DFT results

* Li4AgCuSb2 (space group R3m): PBE computed electronic band gap 0.38 eV
* Pt2Pd2AlZn3 (space group Fmm2, orthorhombic): LDA electronic density of states near the Fermi level (within about 0.4 eV) 0.239 states/eV per atom
* MgSn5O6 (space group Pm, monoclinic), freestanding sheet, N = 2 layers: revTPSS (remark: doubtful) E_vac − E_VBM 4.21 eV
* ordered W0.5Mo0.5N (space group Pnnm, orthorhombic): LDA electronic density of states near the Fermi level (within about 0.2 eV) 0.414 states/eV per atom
* Ta2Ga3 (space group P4/m, tetragonal), Hg-for-Ga substitution (HgGa) (next to 4 Ga and 8 Ta), 1/18 substitution: PBE substitutional energy 0.73 eV
* Ru2ZnGe (space group P4/mmm, tetragonal): r2SCAN electronic density of states near the Fermi level (within about 0.2 eV) 0.975 states/eV per atom, ⟨v_F⟩ 3.784 10⁵ m/s
* Sb4SeTe5, neutral Se-on-Sb antisite (next to 1 Se and 5 Te) in a sheet, 20-atom cell: PBE work function Φ 4.97 eV
* zinc blende indium phosphide: PBE+D3(BJ) (remark: doubtful: it includes the strain energy of another functional's geometry) enthalpy of formation -0.21 eV per atom [measured: formation enthalpy -88.7 kJ/mol, or -0.46 eV/atom (298 K)]
* CuPt-type In0.5Al0.5P: PBE+D3(BJ) bulk modulus K 76 GPa
* γ-gallium selenide, freestanding sheet, N = 3 layers: r²SCAN+D4 electron affinity 3.70 eV [measured: GaSe (phase not stated): electron affinity 3.35 eV]
* Li6CdBr8 (space group Fm-3m): PBEsol ε_s 12.5
* normal spinel magnesium orthostannate (space group Fd-3m, cubic): PBEsol computed electronic band gap 1.83 eV
* TiS3 (titanium trisulfide), neutral missing S atom (VS) (4-fold site) in a sheet, calculated in a cell of 32 atoms: r2SCAN out-of-plane distance between the outermost atoms 5.758 Å, average outward movement of the atoms coordinating the defect site 0.136 Å, maximum host-atom displacement 0.157 Å
* C40 vanadium disilicide(0001) (space group P6422, hexagonal), 12.6 Å slab: PBEsol electronic density of states near the Fermi level (within about 0.2 eV) 0.632 states/eV per atom, spin polarization P close to the Fermi level -4.88 %, largest single-site spin moment (m_max) 0.908 Bohr magnetons
* NaMo3Se3 (space group P63/m, hexagonal), Li-for-Na substitution (LiNa), 1/4 substitution: PBE substitutional energy 0.26 eV
* ordered Ga0.75Al0.25As(010) (space group Cm, monoclinic), 9.9 Å slab: PBE0@PBE electron affinity 3.35 eV
* Ni (space group Im-3m): PBEsol mean atomic volume 10.4 A^3/atom [measured: Ni (Fm-3m): volume 10.94 Å³/atom (diffraction)]
* kesterite copper zinc germanium selenide, neutral missing Ge atom (VGe), 32-atom cell, μ_i = μ_i(pure element): MACE-MPA-0 (machine-learned potential) defect formation energy 2.02 eV
* tetragonal strontium magnesium tungstate(100), 8.2 Å slab: HSE06@PBE E_vac − E_VBM 6.57 eV
* K2MnV2O7 (space group P-421m, tetragonal), Ti-for-vanadium substitution (Ti_V), 1/4 substitution: HSE06 computed E_LUMO − E_HOMO 1.552 eV, net spin magnetic moment per cell 9 Bohr magnetons, largest single-site spin moment (m_max) 4.398 Bohr magnetons
* PdTaNbS6, freestanding sheet: LDA electronic density of states near the Fermi level (within about 0.4 eV) 0.149 states/eV per atom
* ScAlO3 (scandium aluminate) (space group R3c, rhombohedral), (11-20) face, 5.1 Å slab: PBEsol E_vac − E_VBM 6.50 eV
* HfZrCN(11-20) (space group R3m, rhombohedral), 8.1 Å slab: PBEsol mean nearest-neighbour (NN) spacing 2.183 Å, slab thickness d between the centres of the outermost atoms 6.458 Å, minimum nearest-neighbour distance 2.114 Å
* Hf3SeS5 (space group P31m, trigonal), freestanding sheet, 1L: PBE+D3(BJ) mean nearest-neighbour (NN) spacing 2.559 Å, out-of-plane distance between the outermost atoms 3.090 Å, a-axis length 6.293 Å
* cubic double perovskite strontium nickel tungstate: PBE enthalpy of formation -2.38 eV per atom
* GaAlS3 (space group Cm): GW (G0W0 from PBEsol) computed electronic band gap 2.37 eV
* BaZnAsF (space group P4/nmm, tetragonal), Al-for-Zn substitution (AlZn), 25% Al doping: PBEsol a-axis length 4.290 Å, unit-cell edge length c 9.182 Å, mean dopant-site bond length (CN = 4) 2.545 Å, relative variation of the volume per atom 1.238 %
* CaB6 (calcium hexaboride) (space group Pm-3m, cubic), (110) face, 8.8 Å slab: PBEsol (remark: doubtful: the k-mesh, or the interpolation on it, may be too coarse) work function Φ 5.14 eV [measured: CaB6 (Pm-3m): work function 2.86 eV (Richardson constant 2.6 A/cm2K2)]
* Co2Ag2Al3(010) (space group Cm, monoclinic), 4.3 Å slab: PW91 (remark: doubtful: it includes the strain energy of another functional's geometry) surface energy 1.72 J/m2
* C14 Laves phase NbFe2(10-10), 8.1 Å slab: PBEsol net spin moment 0.78 Bohr magnetons per atom
* ordered PbHf0.5Ti0.5O3 (space group I4mm, tetragonal), neutral H at an interstitial site (H_i), calculated in a cell of 30 atoms: PBE maximum host-atom displacement 0.283 Å
* Sb4Se3Te3 (space group Pm): HSE06@PBE computed electronic band gap 0.57 eV [measured: Sb2Se1.5Te1.5 (alloy): optical gap 0.09 eV (optical properties)]